Simulation summary

monoclinic Cu6Pt3NiCo2 [#12]
functional: DFT (PBEsol)
net magnetic moment μ: 0.30 Bohr magnetons per atom

cubic IrMoWTi [#216]
functional: PET-OMat-S (machine-learned potential)
remark: without LO-TO splitting
highest-frequency Γ mode without LO–TO splitting: 238 cm^-1

rhombohedral Sc3LuO6 [#146]
functional: HSE06 hybrid DFT
remark: doubtful
hole effective mass (harmonic mean over directions): 1.276 m_e

monoclinic GeSi3 [#10], (010) in-plane biaxial strain of -1.5%, no out-of-plane cell relaxation
functional: PET-OMat-S (machine-learned potential)
lowest zone-center optical phonon frequency (negative if imaginary): 74.56 cm^-1

tetragonal Ga2Sr3S6 [#139]
functional: DFT-LDA
average DOS within approximately ±0.4 eV of the Fermi level: 0.166 states/eV per atom

MgCdSTe [P3m1], +1% uniaxial strain along [0001]
functional: HSE06 hybrid DFT
calculated minimum direct band gap: 1.514 eV
strain energy Es: 0.541 meV/atom
uniaxial stress (tension positive): 0.601 GPa

Mg4ZnSSe4 [R3m]
functional: MACE-MPA-0 (machine-learned potential)
bulk modulus B: 50 GPa

rhombohedral PbCaF6 [#148]
functional: DFT (PBEsol)
remark: doubtful: it relaxed to a cell whose proportions differ from the given one's by over 8%
elastic stiffness constant C13: 7.46 GPa
elastic stiffness constant C33: 29.04 GPa
elastic stiffness constant C44: 18.18 GPa
Poisson's ratio (Hill): -0.010
aggregate compressional wave velocity VP: 2.316 km s⁻¹
vt (polycrystal): 1.646 km s⁻¹

PbSi3Ge4 [R3m], -2.25% biaxial strain in the (0001) plane
functional: r2SCAN meta-GGA
average DOS within approximately ±0.2 eV of the Fermi level: 0.155 states/eV per atom
strain energy Es: 10.84 meV/atom
mean in-plane stress (negative in compression): -3.476 GPa

monoclinic Sc2LuS4 [#12]
functional: HSE06 hybrid DFT
average DOS within approximately ±0.4 eV of the Fermi level: 0.242 states/eV per atom
enthalpy of mixing ΔH_mix from the C2/m end members Sc3S4 and Lu3S4: 0.338 meV/atom

MoTaCN [P31m]
functional: DFT (PBEsol)
lowest zone-center optical phonon frequency (negative if imaginary): 130.8 cm^-1
ρab (phonon-limited, 300 K): 28.34 μΩ·cm
phonon-limited resistivity along the c axis at 300 K: 49.88 μΩ·cm
electron-phonon coupling constant λ: 0.200
electronic mean free path at T = 300 K: 10.48 nm

cubic Li2O [#225], [001] axis strained by +4.5%, remaining dimensions unchanged
functional: DFT (PBEsol)
lowest zone-center optical phonon frequency (negative if imaginary): 405.6 cm^-1
average high-frequency dielectric constant: 2.961
n_avg (long-wavelength limit, mean over directions): 1.721
birefringence Δn (ne − no): -0.005
measured: unstrained Li2O (Fm-3m): electronic permittivity 2.68 (infrared reflectivity), refractive index 1.644 (at 589.3 nm, 293 K)

Rb4ZnSb2 [R-3m]
functional: HSE06 hybrid DFT
E_f: -0.49 eV atom⁻¹

RhCuAl2 [Fm-3m]
functional: vdW-DF3-opt2
remark: without LO-TO splitting
highest-frequency Γ mode without LO–TO splitting: 305 cm^-1

orthorhombic Y4AsP2Te [#65]
functional: MACE-MPA-0 (machine-learned potential)
bulk modulus B: 79 GPa

MgNbCuNi [F-43m]
functional: SevenNet-l3i5 (machine-learned potential)
bulk modulus B: 131 GPa